- GaBNP in P3m1: LDA average volume per atom 12.9 Å3/atom
- alpha-GeTe in R3m: PET-OMAD-S (machine-learned potential) (remark: without LO-TO splitting) highest Γ-point phonon frequency 109 cm-1; vs measured: highest zone-centre phonon 123 cm⁻¹ (Raman)
- MgZnO2 in R-3m, -3% uniaxial strain along [0001], other dimensions held: GW (G0W0@PBE) calculated E_gap 4.85 eV; vs measured: Mg0.5Zn0.5O (alloy): band gap 4.5 eV (film)
- Cr3MnSi4 in R3, -0.8% biaxial strain in the (0001) plane: LAK electronic density of states near the Fermi level (within about 0.2 eV) 0.512 states/eV per atom, degree of spin polarisation around EF 25.12 %
- rutile hafnium oxide: LDA calculated E_gap 3.80 eV; vs measured: HfO2 (phase not stated): band gap 5.78 eV
- KLaHf2Se6 in P4/mmm: r2SCAN lowest zone-center optical phonon frequency (negative if imaginary) -80.57 cm-1
- GaCl2 (gallium dichloride) in Pnna: PBEsol average volume per atom 26.5 Å3/atom; vs measured: volume 27.92 Å³/atom (diffraction)
- VNbSe4 in Cmmm, +1% biaxial strain in the (001) plane: CHGNet 0.3.0 (machine-learned potential) average volume per atom 22.7 Å3/atom
- Sr2HfSnO6 in Fm-3m, at 6 GPa: PBEsol calculated min. direct gap 4.349 eV
- InGa2AlP4 in P-4m2, +4.5% uniaxial strain along [001]: GW (G0W0@PBEsol) calculated E_gap 1.85 eV
- MoTe4Br, sheet, +2% uniaxial strain in its plane, at right angles to a shortest lattice vector, other dimensions held: PBEsol valence band maximum below the vacuum level 4.98 eV
- Pt4SeS7, sheet: r2SCAN lattice parameter along the a axis 7.113 Å, mean nearest-neighbour (NN) spacing 2.397 Å, distance between the outermost atomic planes 2.668 Å, smallest first-neighbour distance of selenium 2.494 Å, distance from selenium to the furthest atom in its first coordination sphere 2.494 Å
- SMoO6 in P4/mbm: HSEsol calculated min. direct gap 0.801 eV
- SrFe2ZrO6 in P4/mmm: rigid-ion Morse (force field) (remark: without LO-TO splitting) highest Γ-point phonon frequency 885 cm-1
- AlB3N2Sb2 in R3m: revTPSS electronic density of states near the Fermi level (within about 0.2 eV) 0.111 states/eV per atom
- V3Mn3Si2 in Pm: PBE (remark: doubtful: it includes the strain energy of another functional's geometry) E_form -0.41 eV/atom
- BiAsPI in P3m1: PBEsol electronic density of states near the Fermi level (within about 0.4 eV) 0.372 states/eV per atom
- MoSe2 (molybdenum diselenide), sheet: PBE valence band maximum below the vacuum level 5.32 eV
- SnGe in F-43m: PBE average volume per atom 29.9 Å3/atom
- GaB2N2P in P3m1, at 5 GPa: PBEsol reciprocal of the direction-averaged inverse hole effective mass 0.372 m0
- LaScBr4Cl2 in Pm, -0.75% uniaxial strain along [001]: PBEsol average volume per atom 28.9 Å3/atom
- In2NSe in R-3m: r2SCAN calculated E_gap 0.00 eV
- K2TaNbO6 in P4mm: LDA (remark: doubtful: it includes the strain energy of another functional's geometry) E_form -3.06 eV/atom
- Al2PAs in P3m1, +1% uniaxial strain along [0001]: GFN1-xTB (tight binding) total energy per atom referenced to zero strain 0.742 meV atom⁻¹, uniaxial stress (+ tensile, − compressive) 1.091 GPa